First-principles data

PBEsol run on Co3Cu (Cmmm) (remark: doubtful) finished: avg. Fermi velocity vF = 2.720 10⁵ m/s
PBEsol run on Mg3Lu (Pm-3m) finished: atomic volume = 23.9 Å3/atom
PBEsol run on TaSe2, atomically thin sheet finished: lowest Γ-point phonon frequency excluding acoustic modes (imaginary reported as negative) = 134.8 cm⁻¹
GLLB-SC run on Cs2LiVS4 (Fddd), +2.4% uniaxial strain along [010], other dimensions held finished: effective mass of electrons = 1.86 m0
PBE0 run on Ge3Si (P3m1), +1.5% biaxial strain in the (0001) plane finished: calculated band gap Eg = 1.27 eV
PBE run on RuNiGe2 (P21), +3% biaxial strain in the (010) plane (remark: doubtful) finished: DOS within ~0.2 eV of EF = 0.230 states/eV per atom
WC run on AlBP2 (P3m1) finished: calculated direct gap Eg,dir = 0.854 eV
SCAN run on WMoN2 (P3m1) (remark: doubtful: it includes the strain energy of another functional's geometry) finished: formation enthalpy = -0.14 eV/atom
HSE06@PBE run on BaSnBr4 (P4/nmm), on the lattice of PbSnBr4 finished: calculated band gap Eg = 3.34 eV
PBEsol run on CsCl-type YZn finished: unit-cell parameter a = 3.519 Å, ρ = 5.881 g cm⁻³, mean distance to the closest neighbouring atom = 3.047 Å [lab value: a = 3.577 Å]
TPSS run on Mn2Co3Ni3 (P-4m2) (remark: doubtful: it includes the strain energy of another functional's geometry) finished: formation enthalpy = -0.01 eV/atom
r2SCAN run on Pb2ZnV2O8 (Cmce) finished: largest atomic spin magnetic moment = 0.000 μ_B